Calculated properties

NbVMo2F12 (space group I4/mmm) by MS1 (remark: not the ground state) -> density of states within about 0.4 eV of the Fermi energy 0.282 states/eV per atom, spin polarization near the Fermi level -17.57 %, largest local magnetic moment (spin contribution) 2.540 μ_B
triclinic CdZnHg6Te8 (space group P1) by PET-MAD-S 1.6+D3(BJ) (machine-learned potential) -> isotropic aggregate V_S 1.302 km/s, Debye temperature from elastic constants 135.0 K
rhombohedral ZnCs4As2 (space group R-3m), (11-20) surface plane, d_slab = 15.4 Å by vdW-DF3-opt1 (remark: doubtful: it includes the strain energy of another functional's geometry) -> surface formation energy 0.3 J/m²
monoclinic Al5Cu3 (space group C2/m), (100) surface plane, d_slab = 4.6 Å by DFT (PBEsol) (remark: doubtful) -> density of states within about 0.2 eV of the Fermi energy 0.366 states/eV per atom
rhombohedral Zn3MgSe3Te (space group R3m), (11-20) surface plane, d_slab = 6.2 Å by r2SCAN meta-GGA -> surface formation energy 0.4 J/m²
cubic NiIrY2 (space group Fm-3m), (110) surface plane, d_slab = 11.9 Å by HSE06 hybrid DFT -> computed band gap 0.0 eV
rhombohedral InHf6N (space group R-3) by r2SCAN meta-GGA -> unit cell dimension a 8.466 angstrom, cell parameter along the c axis 7.593 angstrom, calculated density 12.68 g/cm³, mean NN distance 2.342 angstrom, shortest interatomic contact 2.233 angstrom
trigonal In3PdCa3Ge2 (space group P31m), neutral Vac_In, 27-atom supercell by DFT (PBEsol) -> density of states within about 0.4 eV of the Fermi energy 0.424 states/eV per atom
Ag (space group Fm-3m), (311) surface, 4.9 Å film by r2SCAN+SOC -> work function 4.2 eV; vs measured: Ag (Fm-3m): work function = 4.7 eV (clean surface)
orthorhombic Y4C5 (space group Pbam), Zr_Y (5-fold site), 1-in-16 replacement by rev-vdW-DF2 (remark: doubtful: the cells may differ in a second way, such as a distortion that only some of them made, so their differences needn't come from the stated change) -> density of states within about 0.4 eV of the Fermi energy 0.310 states/eV per atom
orthorhombic La2Sr2O5 (space group Cmce), (001) surface plane, d_slab = 10.2 Å by vdW-DF-C09 -> computed minimum direct band gap 2.991 eV
tetragonal Al2BaTe4 (space group P4/nbm) by r2SCAN meta-GGA -> unit cell dimension a 8.652 angstrom, cell parameter along the c axis 6.741 angstrom; vs measured: a = 8.516, c = 6.713 Å (diffraction)
NbMoVS6, neutral Va_S (next to 1 Nb and 2 V) in a sheet, 27 atoms per supercell, pure elements as reference by r2SCAN meta-GGA -> formation enthalpy 1.4 eV
AgAuPd, (100) surface slab, slab thickness of about 9 Å, surface indexed in the ordered cell by rev-vdW-DF2 -> work function 5.3 eV
tetragonal SrB2C2 (space group P4/mbm), (100) surface plane, d_slab = 13.5 Å by HSEsol+SOC -> EA 4.0 eV
HfTiCu (space group P4/nmm), (110) surface, 8.6 Å film by r2SCAN meta-GGA -> mean NN distance 2.587 angstrom, slab thickness between the outermost nuclei 6.651 angstrom, shortest interatomic contact 2.517 angstrom
orthorhombic Mg2Pb3BaF12 (space group Amm2) by HSE06 hybrid DFT -> calculated density 6.747 g/cm³, mean NN distance 2.197 angstrom, unit cell dimension a 5.574 angstrom, b-axis lattice constant 5.572 angstrom, cell parameter along the c axis 16.41 angstrom, average distance between Ba and its 12 nearest neighbours 2.811 angstrom
Co2Y3, (0001) surface slab, around 12 angstroms thick, outermost yttrium swapped out for lanthanum by HSE06 hybrid DFT -> computed band gap 0.0 eV
cubic GaRu2V (space group Fm-3m), Mn_Ru, 1-in-16 replacement by HSE06 hybrid DFT -> substitutional energy 2.6 eV
rhombohedral Al4Ni2Co (space group R-3m), (0001) surface plane, d_slab = 19.4 Å by rev-vdW-DF2 -> density of states within about 0.2 eV of the Fermi energy 0.229 states/eV per atom
cubic GaNi2Sc (space group Fm-3m), (110) surface plane, d_slab = 10.5 Å by BEEF-vdW -> density of states within about 0.2 eV of the Fermi energy 0.685 states/eV per atom
monoclinic Cu2SiS3 (space group Cc) by MN12-SX -> computed band gap 2.7 eV; vs measured: band gap = 2.56 eV (powder)
CsCuSe (space group Cmcm), (100) surface, 10.9 Å film by HSE06 hybrid DFT -> EA 1.2 eV
Hf2VPt (space group P4/mmm), (110) surface, 6.9 Å film by DFT (PBEsol) (remark: doubtful) -> total magnetic moment per atom 0.4 μB/atom
monoclinic Bi2Sr2O2Se3 (space group C2/m), P_Se (10-fold site), 1-in-9 replacement by DFT (PBEsol) -> computed widest band gap in the vicinity of the Fermi level 0.868 eV, computed occupied-unoccupied gap 0.000 eV
tetragonal AgRbF3 (space group I4/mcm), O_F (site 2 of 2), O doping level: 16.7% by DFT (PBEsol) -> density of states within about 0.4 eV of the Fermi energy 0.366 states/eV per atom
monoclinic Sc8Se3S4 (space group C2/m), P_S (site 3 of 3), 1-in-8 replacement by DFT-LDA (remark: doubtful: it includes the strain energy of another functional's geometry) -> substitutional energy 0.9 eV
MnMgGe, (100) surface slab, ~8 Å thick by DFT (PBEsol) -> unit cell dimension a 3.829 angstrom, b-axis lattice constant 6.452 angstrom, mean NN distance 2.527 angstrom, vertical distance between the top and bottom atoms 6.019 angstrom
ScGe2TaO8 (space group I-4m2), neutral Ge vacancy (site 1 of 2), 24-atom cell by r2SCAN+rVV10 -> computed widest band gap in the vicinity of the Fermi level 2.745 eV, computed occupied-unoccupied gap 0.557 eV
orthorhombic Pd2BaP2 (space group Cmme), Co_Pd (4-fold site), 1-in-12 replacement by r2SCAN meta-GGA (remark: doubtful: the cells may differ in a second way, such as a distortion that only some of them made, so their differences needn't come from the stated change) -> density of states within about 0.4 eV of the Fermi energy 0.439 states/eV per atom
hexagonal Sn2Rh3Ca (space group P6mm), Ta_Ca, 1-in-6 replacement by DFT-LDA (remark: doubtful: it includes the strain energy of another functional's geometry) -> substitutional energy 1.8 eV
orthorhombic LuYS3 (space group Cmcm) by DFT (PBEsol) -> formation energy from the elements -2.1 eV atom⁻¹